DFT results

PET-OMAD-S (machine-learned potential) predicts that rhombohedral Ga2S3 (R-3c) has a volume per atom of 18.0 Å^3/atom. Experimentally, Ga2S3 (Cc) has a volume of 21.34 Å³/atom (294 K, diffraction).
vdW-DF3-opt2 gives AgHg2InS4 (Cm) (remark: doubtful: it includes the strain energy of another functional's geometry) an E_f of -0.32 eV atom⁻¹.
PET-OMat-S (machine-learned potential) predicts that hexagonal CGaMnV (P-6m2) has a single-crystal elastic constant C44 of 117.0 GPa, a polycrystalline Poisson's ratio ν (Hill average) of 0.224, a longitudinal sound velocity vl (polycrystalline) of 6.607 km/s, a polycrystalline shear wave velocity of 3.941 km/s and a Debye temperature from elastic constants of 574.5 K.
MACE-MPA-0 (machine-learned potential) gives Rh (R-3m) a volume per atom of 14.1 Å^3/atom. Experiment gives Rh (Fm-3m) a volume of 13.75 Å³/atom (diffraction).